DFT results

Task: estimate the PET-OMAD-S (machine-learned potential) result for TaPtCuZn [F-43m].
Answer: atomic volume 14.5 A^3/atom

Task: estimate the BEEF-vdW result for Ag₂CuAuGa₈ [I4/mmm].
Answer: atomic volume 20.2 A^3/atom

As measured, Mg2Er (P63/mmc) has a volume of 25.20 Å³/atom (diffraction).
Q: What does HSE06 give for Mg₂Er [Fd-3m] (remark: doubtful)?
A: The atomic volume is 25.7 A^3/atom.

Q: What does vdW-DF3-opt1 give for In₂AlGaS₂Te₂ [Pm]?
A: The atomic volume is 25.6 A^3/atom.